Simulation summary

crystal; symmetry; system; theory; remark; result; observed
AgCuNiAl; F-43m; -; DFT-PBEsol; -; "N(E) within ~0.2 eV of EF 0.414 states/eV per atom; mean magnitude of the group velocity on the Fermi surface 8.143 10⁵ m/s; G_VRH 28.60 GPa; VRH Young's modulus 80.80 GPa; elastic tensor component C11 156.9 GPa; elastic tensor component C12 153.2 GPa"; -
RuCoNiSi₆; No. 156; +3.6% [1-100]/[11-20] shear strain; revPBE; -; N(E) within ~0.2 eV of EF 0.376 states/eV per atom; -
WMo₂; No. 164; +1% equibiaxial strain in (0001); DFT (r2SCAN); -; "N(E) within ~0.2 eV of EF 0.509 states/eV per atom; mean magnitude of the group velocity on the Fermi surface 7.822 10⁵ m/s; total energy per atom referenced to zero strain 4.497 meV per atom; avg. in-plane stress (+ = tension) 4.793 GPa"; -
MoRu; No. 187; -0.8% equibiaxial strain in (0001); DFT-PBE; -; "N(E) within ~0.2 eV of EF 0.892 states/eV per atom; mean magnitude of the group velocity on the Fermi surface 5.122 10⁵ m/s; avg. in-plane stress (+ = tension) -4.645 GPa"; -
ZrHfS4; R-3m; on the lattice of ZrTiS4; DFT-PBE; -; N(E) within ~0.2 eV of EF 0.173 states/eV per atom; -
WMo₃; No. 10; -; DFT (r2SCAN); -; "N(E) within ~0.2 eV of EF 0.511 states/eV per atom; mean magnitude of the group velocity on the Fermi surface 7.614 10⁵ m/s"; -
AuAl₂; No. 225; keeping the AuIn₂ lattice; SCAN; -; "N(E) within ~0.2 eV of EF 0.332 states/eV per atom; mean magnitude of the group velocity on the Fermi surface 10.92 10⁵ m/s"; -
Fe₂CoNi; No. 225; at 12 GPa; DFT-PBEsol; -; "N(E) within ~0.2 eV of EF 1.446 states/eV per atom; mean magnitude of the group velocity on the Fermi surface 1.978 10⁵ m/s; spin polarisation in the vicinity of the Fermi level -78.96 %; maximum site-projected spin moment 2.602 μ_B"; -
AuAgTl₆; No. 166; -; DFT-PBEsol; doubtful; N(E) within ~0.2 eV of EF 0.444 states/eV per atom; -
PdNiSi; No. 189; -1% equibiaxial strain in (11-20); rVV10; -; N(E) within ~0.2 eV of EF 0.237 states/eV per atom; -
CoNiSi; F-43m; -; DFT (r2SCAN); -; "N(E) within ~0.2 eV of EF 1.188 states/eV per atom; mean magnitude of the group velocity on the Fermi surface 2.546 10⁵ m/s; spin polarisation in the vicinity of the Fermi level -64.88 %; maximum site-projected spin moment 1.631 μ_B"; -
PtPdSi; No. 38; +0.8% equibiaxial strain in (001); DFT-PBEsol; -; "N(E) within ~0.2 eV of EF 0.219 states/eV per atom; total energy per atom referenced to zero strain 1.026 meV per atom; avg. in-plane stress (+ = tension) 1.493 GPa"; -
ScVC₂; No. 166; -; RPBE; -; "N(E) within ~0.2 eV of EF 0.216 states/eV per atom; mean magnitude of the group velocity on the Fermi surface 4.130 10⁵ m/s"; -
CaPd₂As₂; No. 139; keeping the BaPd₂As₂ lattice; DFT-PBE; -; N(E) within ~0.2 eV of EF 0.445 states/eV per atom; -
TaNbN₂; No. 44; under uniaxial strain of +1% in the [001] direction; SCAN; doubtful; N(E) within ~0.2 eV of EF 0.045 states/eV per atom; -
L10 NiFe; -; under uniaxial strain of +1.6% in the [001] direction; DFT-PBE; -; "N(E) within ~0.2 eV of EF 0.647 states/eV per atom; mean magnitude of the group velocity on the Fermi surface 4.669 10⁵ m/s; spin polarisation in the vicinity of the Fermi level -41.58 %; maximum site-projected spin moment 2.635 μ_B; total energy per atom referenced to zero strain 1.604 meV per atom; uniaxial stress σ (positive in tension) 3.053 GPa"; unstrained Fe0.5Ni0.5 (alloy, Fm-3m): ordered moment = 2.54 μB (single crystal, for Fe, 300 K, disordered, neutron scattering)
BaSrRuO₄; No. 107; -1.5% equibiaxial strain in (001); DFT-PBEsol; -; "N(E) within ~0.2 eV of EF 0.465 states/eV per atom; total energy per atom referenced to zero strain 6.940 meV per atom; avg. in-plane stress (+ = tension) -5.243 GPa"; -
TiSi; Cmmm; +1% biaxial strain in the (001) plane; DFT-PBE; -; "N(E) within ~0.2 eV of EF 0.585 states/eV per atom; total energy per atom referenced to zero strain 1.650 meV per atom; avg. in-plane stress (+ = tension) 1.961 GPa"; -
Ag; Fm-3m; -; LAK; -; "N(E) within ~0.2 eV of EF 0.273 states/eV per atom; mean magnitude of the group velocity on the Fermi surface 14.45 10⁵ m/s"; -
LiSr₄Mg; No. 97; ε_biax = +3% in the (100) plane, all other strains zero; optB88-vdW; -; N(E) within ~0.2 eV of EF 1.018 states/eV per atom; -
TaW4C5; P-6m2; -; DFT-PBE; -; N(E) within ~0.2 eV of EF 0.261 states/eV per atom; -
TiTaN2; P4/mmm; -; TPSS; -; N(E) within ~0.2 eV of EF 0.444 states/eV per atom; -
IrCuAl₂; No. 67; ε_biax = +2.4% in the (010) plane, all other strains zero; DFT-PBE; -; N(E) within ~0.2 eV of EF 0.091 states/eV per atom; -
ZrCd2; I4/mmm; +3% biaxial strain in the (001) plane, other dimensions held; DFT-PBEsol; -; "N(E) within ~0.2 eV of EF 0.690 states/eV per atom; mean magnitude of the group velocity on the Fermi surface 4.993 10⁵ m/s; avg. in-plane stress (+ = tension) 5.064 GPa"; -
LiCu₂P₂; No. 139; under uniaxial strain of +2.4% in the [001] direction; DFT (LDA); -; "N(E) within ~0.2 eV of EF 0.178 states/eV per atom; total energy per atom referenced to zero strain 4.647 meV per atom; uniaxial stress σ (positive in tension) 4.400 GPa"; -
HfReS₂Se₂; No. 156; +3% equibiaxial strain in (0001); rev-vdW-DF2; -; "N(E) within ~0.2 eV of EF 0.488 states/eV per atom; total energy per atom referenced to zero strain 24.35 meV per atom; avg. in-plane stress (+ = tension) 6.062 GPa"; -
Hf₄PtSi₃; No. 6; +3% equibiaxial strain in (001); DFT (r2SCAN); -; N(E) within ~0.2 eV of EF 0.556 states/eV per atom; -
Ga₃AlN₃Sb; No. 156; -; DFT (r2SCAN); -; N(E) within ~0.2 eV of EF 0.141 states/eV per atom; -
Ba₂ZrMoO₆; No. 225; -; DFT-PBEsol; -; "N(E) within ~0.2 eV of EF 0.380 states/eV per atom; spin polarisation in the vicinity of the Fermi level 22.25 %"; -
GeSi₅C₂; No. 160; -1% equibiaxial strain in (0001); DFT-PBEsol; -; "N(E) within ~0.2 eV of EF 0.260 states/eV per atom; avg. in-plane stress (+ = tension) -2.340 GPa"; -
InTe₂; No. 164; ε_biax = +2% in the (001) plane, all other strains zero; DFT-PBEsol; -; N(E) within ~0.2 eV of EF 0.606 states/eV per atom; -
Ni₃Fe; No. 166; -; DFT (LDA); -; "N(E) within ~0.2 eV of EF 1.329 states/eV per atom; mean magnitude of the group velocity on the Fermi surface 2.492 10⁵ m/s; spin polarisation in the vicinity of the Fermi level -62.88 %; maximum site-projected spin moment 2.408 μ_B"; Ni3Fe (Pm-3m): ordered moment = 2.97 μB (for Fe, neutron diffraction)